Computed values

Mn4OsSi (P2/m) by DFT-HSE06 -> magnetic moment 2.46 μB/atom
V-Sn compound VSn₂ (No. 181) by DFT-HSE06 -> magnetic moment 0.34 μB/atom
Y-Co-Zn compound Y₂CoZn (No. 123), (110) surface, d_slab = 4.8 Å by DFT-HSE06 -> magnetic moment 0.25 μB/atom
Pt-Ni-Au compound Pt₄NiAu (No. 123), (101) surface, d_slab = 10.7 Å by DFT-PBEsol -> magnetic moment 0.27 μB/atom
Mg-Fe-Rh compound Mg₄FeRh₅ (No. 123) by DFT-PBEsol -> magnetic moment 0.44 μB/atom
Fe2Al (I41/amd), (110) surface, 3.8 Å film by r2SCAN+rVV10 -> magnetic moment 1.83 μB/atom
TaCo2Ni (R-3m), (0001) surface, 6.2 Å film by DFT-r2SCAN -> magnetic moment 0.33 μB/atom
VLuO₃ perovskite by DFT-PBEsol -> magnetic moment 0.40 μB/atom
TiAl3-type Pt₃V by DFT (LDA) -> magnetic moment 0.02 μB/atom [experiment: saturation moment per atom 0.025 μB (4.2 K, high-field magnetization to 150 kOe)]
PdFeOTe (P4/nmm) by DFT-r2SCAN (remark: doubtful: it relaxed to a cell whose proportions differ from the given one's by over 8%) -> magnetic moment 1.09 μB/atom
Fe-Co-Ni compound Fe₂CoNi (No. 47), (110) surface, d_slab = 8.1 Å by DFT-r2SCAN -> magnetic moment 2.02 μB/atom
TiVZn4 (P4/mmm), (110) surface, 9.6 Å film by WC (remark: doubtful) -> magnetic moment 0.18 μB/atom
Ti₄Fe₂As₃ (titanium iron arsenide), (010) slab, ~11 Å slab cut parallel to {10-10} of the hexagonal parent structure, with Hf occupying the outermost Ti sites by DFT-r2SCAN -> magnetic moment 0.44 μB/atom
Pd-Ni-Au compound Pd₂NiAu (No. 166), (101̄0) surface, d_slab = 6.4 Å by DFT-PBEsol -> magnetic moment 0.34 μB/atom
Fe2Pd8Al (C2/m), (100) surface, 6.6 Å film by GAM -> magnetic moment 0.77 μB/atom
Cr-Al compound CrAl₃, (0001) slab, approx. thickness 9 Å, In instead of the outermost Al by DFT-PBEsol -> magnetic moment 0.48 μB/atom
Ru-Co-Ni compound Ru₂CoNi₃ (No. 156), (112̄0) surface, d_slab = 3.9 Å by DFT-HSE06 (remark: doubtful: the cells may be in different spin or electronic states, so their differences needn't come from the stated change) -> magnetic moment 1.09 μB/atom
Ti-Zn-Al compound Ti₅Zn₄Al (No. 123), (101) surface, d_slab = 8.3 Å by DFT-HSE06 -> magnetic moment 0.68 μB/atom
Sc6RuCo (I4/mmm), (100) surface, 11.1 Å film by DFT-PBEsol -> magnetic moment 0.16 μB/atom
Sn₄CuCo₃Ag₂Ni₆ (No. 8) by DFT-PBEsol -> magnetic moment 0.18 μB/atom
NaCrF6 (Fm-3m), (001) surface, 8.1 Å film by DFT-PBEsol -> magnetic moment 0.12 μB/atom
NbFeSe₂ (niobium iron selenide) (No. 14) by r2SCAN+D3(BJ) -> magnetic moment 0.50 μB/atom
Eu2Zn4SiGe3 (Amm2) by DFT-r2SCAN -> magnetic moment 1.39 μB/atom
VFe2Pt3 (P4/mmm), (110) surface, 7.6 Å film by DFT-r2SCAN (remark: doubtful) -> magnetic moment 1.22 μB/atom